DFT results

crystal	symmetry	case	theory	remark	result	measured
AlSrSiH	P3m1	-	HSE	-	calculated bandgap 1.1 eV	band gap = 0.63 eV (powder, optical absorption)
potassium bismuth sulfide (KBiS2)	P2_1/c	-	r²SCAN+rVV10	-	dn_avg/dP 59.73 10⁻³ per GPa; stress-optical constant C_max 126.15 per TPa; largest longitudinal-mode acousto-optic figure of merit 1136.37 10⁻¹⁵ s³/kg; maximum Brillouin figure of merit n⁷p²/(ρv) 4755 10⁻⁹ m² s/kg	-
delta-titanium hydride	Fm-3m	-	r²SCAN	the magnetic order is undecided	maximum local magnetic moment 0.14 μ_B; spontaneous magnetization 0.12 T; absolute value of the spin polarization at EF 11 %; energy advantage of parallel spin alignment over the best alternative arrangement 2 meV per magnetic atom	-
AlGaMo2B4	P-6m2	-	r²SCAN	-	E_f -0.2 eV atom⁻¹	-
CsCu2I3	Cmcm	-	r²SCAN	-	high-frequency dielectric constant 4.20	-
CaLaCo4B4	P4/mmm	-	r²SCAN+rVV10	-	cell volume per atom 13 Å³/atom	-
TlCs3Cl4	Pm-3m	-	r²SCAN	-	ρ 3.81 g cm⁻³; energy relative to the most stable decomposition products 23 meV/atom; E_coh per atom 3.12 eV atom⁻¹	-
Li5BaCd	P4/mmm	-	r²SCAN+rVV10	-	magnetization M 0.0 Bohr magnetons per atom	-
In2BH4Br	R3m	-	r²SCAN	-	magnetization M 0.0 Bohr magnetons per atom	-
IrTh5Te4	C2/m	-	r²SCAN+rVV10, from the optical spectrum	-	Drude plasma frequency 2.49 eV	-
Sn2Pt3Se6	P3m1	-	r²SCAN with spin-orbit coupling	-	VBM spin splitting (r2SCAN) 52 meV; r2SCAN spin splitting at the conduction band minimum 10 meV; valley splitting Δv of the valence band edge at the r²SCAN level 52 meV	-
CuSrK2	P-3m1	-	r²SCAN	-	calculated bandgap 0.0 eV	-
AgBe2AlS4	R3m	-	r²SCAN	-	ρ 3.54 g cm⁻³; E_coh per atom 4.23 eV atom⁻¹	-
GaZnSiAs3	Cm	-	r²SCAN+rVV10	-	magnetization M 0.0 Bohr magnetons per atom	-
CaRuB	P4/nmm	-	r²SCAN	-	calculated bandgap 0.0 eV	-
SrAsH	Cmcm	-	r²SCAN	-	ρ 4.47 g cm⁻³; energy relative to the most stable decomposition products 71 meV/atom; density of states at the Fermi energy 0.19 per eV per atom	-
KGe3TaO9	P-6c2	-	r²SCAN	-	ρ 4.47 g cm⁻³; energy relative to the most stable decomposition products 12 meV/atom; E_coh per atom 5.49 eV atom⁻¹	-
HfGeTe4	Cmc2_1	-	rev-vdW-DF2	-	cell volume per atom 29 Å³/atom	volume = 29.03 Å³/atom (290 K, diffraction)
GaInSeS	P-3m1	-	derived from G0W0 from r²SCAN	-	calculated absolute difference between the G0W0 band gap and 2.3 eV 0.45 eV	-
(NO)(PF6)	R3	-	optB86b-vdW	-	magnetization M 0.0 Bohr magnetons per atom	-
PtGaO2	R-3m	-	r²SCAN+rVV10	-	smallest principal value of ħω_p 0.49 eV; integrated solar absorptance A_sol of an optically flat surface 54 %; plasmonic FOM (−Re ε/Im ε) at 633 nm 0.00; optical reflectivity at a wavelength of 633 nm 36 %	-
Ag2BeSiO4	C222	temperature: 300	Boltzmann equation in r²SCAN	-	lattice thermal conductivity (κxx + κyy + κzz)/3 at room temperature (r2SCAN, BTE) 28.67 W m⁻¹ K⁻¹; lowest directional κL at room temperature (r2SCAN) 15.45 W m⁻¹ K⁻¹; ratio of the largest to the smallest principal lattice thermal conductivity at room temperature calculated with r2SCAN 2.3; mean relative phonon linewidth at room temperature (r2SCAN) 1.0 %; fraction of the phonon thermal conductivity carried by interband tunneling at room temperature (r2SCAN BTE) 2 %	-
AgSnF5	I-4	-	HSE	-	calculated bandgap 3.6 eV	-
niobium oxyphosphate (NbO(PO4))	Cc	-	r²SCAN	-	ρ 3.76 g cm⁻³; energy relative to the most stable decomposition products 11 meV/atom; E_coh per atom 6.11 eV atom⁻¹	-
InTi2C MAX phase	-	-	anisotropic Eliashberg theory in r²SCAN	-	superconducting transition temperature from anisotropic Eliashberg theory with the r2SCAN functional 0.0 K	superconducting temperature = 3.1 K
WNbCsO6	Imma	-	HSE	without LO-TO splitting	highest optical phonon frequency at Γ 971 cm⁻¹	-
HgAgTlI4	I-4	-	HSE	-	cell volume per atom 49 Å³/atom	-
MgIr4Al3	Cmmm	-	r²SCAN	-	calculated bandgap 0.0 eV	-
NbGa3Ra3Si2O14	P1	-	r²SCAN	-	high-frequency dielectric constant 3.42; min. optical phonon freq. (Γ point) 58 cm⁻¹; highest zone-centre phonon wavenumber with the longitudinal-optical (LO) correction 1021 cm⁻¹; average frequency ω_avg of the polar lattice vibrations 124 cm⁻¹	-
Pd3Ga7	Im-3m	-	r²SCAN	-	ρ 7.92 g cm⁻³; E_coh per atom 3.64 eV atom⁻¹; density of states at the Fermi energy 0.204 per eV per atom	-
ordered CuAs1.5P0.5	R-3	-	r²SCAN	-	magnetization M 0.0 Bohr magnetons per atom	-
yttrium platinum bismuthide (YPtBi)	F-43m	-	r²SCAN+rVV10	only rough, in a semimetal	ωp,mid/ωp,max (principal values) 1	-